{"compound": "wurtzite InSb", "space_group": "P63mc", "system": "started as Cmc21", "measured": "InSb (F-43m): volume = 34.12 Å³/atom (diffraction)", "method": "vdW-DF-C09", "average volume per atom [A^3/atom]": 35.3}
{"compound": "WTiCSi", "space_group": "R3m", "method": "r²SCAN", "average volume per atom [A^3/atom]": 13.1}
{"compound": "TiSi2GeO8", "space_group": "P-1", "system": "at 4 GPa", "method": "rigid-ion Morse (force field)", "average volume per atom [A^3/atom]": 9.0}
{"compound": "Sb3InO4Se2", "space_group": "Amm2", "method": "GGA-PBE", "average volume per atom [A^3/atom]": 18.1}